Simulation summary

Ga2PBr, sheet
functional: DFT (PBEsol)
average distance from each atom to its closest neighbor: 2.441 angstrom
thickness between the outermost atoms: 8.729 angstrom
unit-cell edge length a: 3.593 angstrom
b-axis length: 4.898 angstrom
average first-shell bond length around the Ga site: 2.502 angstrom

WMo$_{3}$S$_{3}$Se$_{5}$ (P3m1, no. 156), +4.5% shear strain between [0001] and [1-100]
functional: GFN1-xTB (tight binding)
remark: doubtful: it relaxed to a cell whose proportions differ from the given one's by over 8%
strain-induced change in total energy: 0.842 meV per atom
tangential stress: 0.220 GPa

Pb3C2Ge (Cmc21)
functional: PET-OMAD-S (machine-learned potential)
lowest ω$_{opt}$(Γ) (< 0 if imaginary): -26.36 cm^-1

VSnS$_{2}$Se$_{2}$, sheet
functional: DFT (LDA)
ΔH$_{f}$: -0.5 eV atom⁻¹

TlLuTe$_{2}$ (R-3m, no. 166)
functional: TPSS
calculated minimum vertical band gap: 1.641 eV

HfZrV$_{2}$Si$_{4}$ (Pmm2, no. 25)
functional: DFT (r2SCAN)
unit-cell edge length a: 3.550 angstrom
b-axis length: 7.322 angstrom
c lattice constant: 4.810 angstrom
mass density: 6.428 g/cm³
average distance from each atom to its closest neighbor: 2.531 angstrom
d$_{min}$(Si–first shell): 2.450 angstrom

ordered Mg$_{0.5}$Zn$_{0.5}$O (P3m1, no. 156), at 4 GPa
functional: PBE+D3(BJ)
V/N: 12 Å3/atom

CsRbGe2Cl6 (Pm)
functional: PBE0
calculated band gap E$_{g}$: 5.4 eV

manganese fluosilicate (MnSiF$_{6}$) (P4/mmm, no. 123)
functional: rev-vdW-DF2
ΔH$_{f}$: -2.6 eV atom⁻¹

Li3La (P4/mmm)
functional: DFT (r2SCAN)
mass density: 2.397 g/cm³
c lattice constant: 5.360 angstrom

Bi$_{2}$Sb$_{4}$Se$_{6}$Te$_{3}$, sheet, +1.2% biaxial strain in its plane
functional: PBE+D3(BJ)
electron affinity: 5.0 eV

CaMg$_{2}$Sb$_{2}$ (P-3m1, no. 164)
functional: DFT (PBE)
static ε$_{r}$: 18

cubic germanium(II) telluride
functional: optB88-vdW
calculated minimum vertical band gap: 0.442 eV

dibismuth triselenide (Bi$_{2}$Se$_{3}$) (Pnma, no. 62)
functional: PBE+D3(BJ)
unit-cell edge length a: 11.64 angstrom
b-axis length: 4.115 angstrom
c lattice constant: 11.42 angstrom
mass density: 7.947 g/cm³
average distance from each atom to its closest neighbor: 2.809 angstrom
d$_{min}$(Bi–first shell): 2.759 angstrom
observed: a = 11.83, b = 4.09, c = 11.62 Å (diffraction, on the paper's own axes); Bi2Se3 (R-3m): density 7.27 g/cm³ (solid at its melting point)

tetramanganese nitride (Mn$_{4}$N) (Pm-3m, no. 221), +2.4% biaxial strain in the (111) plane
functional: DFT (PBEsol)
remark: doubtful
D(E$_{F}$): 1.103 states/eV per atom
spin polarisation of the electronic states near the Fermi level: 60.11 %
largest on-site spin moment: 3.121 μ_B
strain-induced change in total energy: 16.53 meV per atom
average in-plane stress (tensile positive): 10.36 GPa
observed: unstrained Mn4N (ε, Pm-3m): ordered moment 3.85 μB (for Mn, 77 K, Mn I site, neutron diffraction)

HfTaSi$_{3}$Ge (Cm, no. 8)
functional: optB88-vdW
remark: doubtful: it includes the strain energy of another functional's geometry
ΔH$_{f}$: -0.2 eV atom⁻¹

HfTa (Cmmm)
functional: MACE-MPA-0 (machine-learned potential)
remark: doubtful: it relaxed to a cell whose proportions differ from the given one's by over 8%
V/N: 20 Å3/atom

ordered Mg$_{0.5}$Hg$_{0.5}$S (P4/mmm, no. 123)
functional: DFT (PBE)
remark: doubtful: it includes the strain energy of another functional's geometry
ΔH$_{f}$: -0.7 eV atom⁻¹

Ta$_{2}$Nb$_{2}$WGe$_{5}$ (R-3m, no. 166)
functional: PET-OMat-S (machine-learned potential)
bulk modulus K: 144 GPa

ordered MoS$_{0.25}$Te$_{1.75}$ (Cm, no. 8)
functional: rev-vdW-DF2
unit-cell edge length a: 28.59 angstrom
b-axis length: 3.486 angstrom
c lattice constant: 6.031 angstrom
mass density: 7.396 g/cm³
average distance from each atom to its closest neighbor: 2.651 angstrom
conventional unit-cell parameter β: 102.1 deg

HgZnSSe (P3m1), -3% biaxial strain in the (0001) plane
functional: SevenNet-0 (machine-learned potential)
V/N: 24 Å3/atom

HFeS$_{2}$ (Pnnm, no. 58)
functional: DFT (LDA)
magnetic moment: 0.1 μB/atom

ZnRh2O4 (Fd-3m)
functional: DFT (r2SCAN)
average ε$_{∞}$: 7.313
orientationally averaged refractive index in the long-wavelength limit: 2.704
optical anisotropy Δn (n$_{e}$ − n$_{o}$): 0.000

low cristobalite (silicon(IV) oxide), +3.6% biaxial strain in the (001) plane
functional: HSEsol
calculated band gap E$_{g}$: 7.2 eV
observed: unstrained SiO2 (amorphous): band gap 8.9 eV (approximate)